Within r²SCAN+U, NbMo₂O₈ in Cm is found to have a mass per unit volume of 4.48 g cm⁻³ and a ΔE vs. competing phases of 27 meV per atom.
Within HSE06+D3, Tl₄SnSe₃ in I4/mcm is found to have a total magnetic moment per atom of 0.00 μB per atom.
Within HSE06 with spin-orbit coupling, Y4Ge2BrCl3 in Pm is found to have a calculated bandgap of 0.43 eV.
RbSrAlF₆ in F-43m was studied in DFT-r2SCAN, where its formation enthalpy equals -3.79 eV per atom.
Within DFT-HSE06, CsTh2Te6 in Amm2 is found to have a calculated bandgap of 0.00 eV.
IrAsSe in P2₁3 was studied in DFT-HSE06, where its calculated bandgap equals 2.12 eV.
Within DFT-r2SCAN, ordered K₀.₅Na₀.₅Mn₂As₂ in P4/mmm is found to have a total magnetic moment per atom of 0.00 μB per atom.
Cs₂SrPbSn₃ in P2₁/m was studied in DFT-HSE06, where its calculated bandgap equals 1.14 eV.
Within r²SCAN+U+rVV10, Co₂CrCl₆ in C2/m is found to have a mass per unit volume of 3.30 g cm⁻³ and a ΔE vs. competing phases of 23 meV per atom.
Within TASK, Li₇Zn₂F₁₁ in P1 is found to have an excess of the minimum direct energy gap over Eg (DFT, TASK functional) of 0.07 eV.
K2Mo4O11 in Cc was studied in r²SCAN+U, where its total magnetic moment per atom equals 0.24 μB per atom.
Within r²SCAN+rVV10, NaGdSe₂ in R-3m is found to have a formation enthalpy of -1.96 eV per atom.
Within DFT-HSE06, BeVO2(AsO4) in P1 is found to have a calculated smallest valence-to-conduction band separation at the same k-point of 4.88 eV.
Within DFT-HSE06, LiBiBr₆ in R-3 is found to have a calculated bandgap of 0.66 eV.
Within DFT-r2SCAN, body-centered cubic Na is found to have a total magnetic moment per atom of 0.00 μB per atom.
Within DFT-r2SCAN, vesignieite BaCu₃V₂O₈(OH)₂ in C2/m is found to have a total magnetic moment per atom of 0.00 μB per atom.
Within DFT-r2SCAN, CoIrB2 in Pmc21 is found to have a calculated bandgap of 0.00 eV.
Within DFT-PBE, TaNiB₂ in Pnma is found to have a formation enthalpy of -0.64 eV per atom.
Within an independent-particle absorption spectrum (r²SCAN+rVV10, shifted to HSE06's gap), PbSnO₂ in Pmma (gap: HSE06, wavelength: 808, thickness: 500) is found to have a calculated absorption onset offset E_onset − Eg of 0.11 eV, a real refractive index (808 nm) of 2.63 and a birefringence at a wavelength of 808 nm of 0.176.
Within r²SCAN+U, Mn₂Nb₂O₉ in P1 is found to have a formation enthalpy of -2.42 eV per atom.
Within r²SCAN+U, LiMnSi₂O₆ in C2/c (element: Li) is found to have an average lithium binding energy Eb of 4.04 eV per atom, an average voltage for full Li extraction of 4.04 V, a volume expansion on Li insertion, relative to the empty host of 5.7 %, an energy of the fully Li-extracted structure relative to competing phases of 91 meV per atom and an average deinsertion voltage Vav (100% of Li removed) of 4.04 V.
Within DFT-PBE, FeCl₂ in C222₁ is found to have a mean atomic volume of 21.3 Å^3/atom. Experiment gives FeCl2 (R-3m) a volume of 21.91 Å³/atom (diffraction).
Within DFT-PBE, A15 Nb3Pb in Pm-3n is found to have a mass per unit volume of 10.41 g cm⁻³, a ΔE vs. competing phases of 115 meV per atom, a cohesive energy Ec of 5.86 eV per atom and a DOS at EF of 1.80 per eV per atom.
LiRhF₄ in C2/m was studied in r²SCAN+rVV10, where its mean atomic volume equals 10.9 Å^3/atom.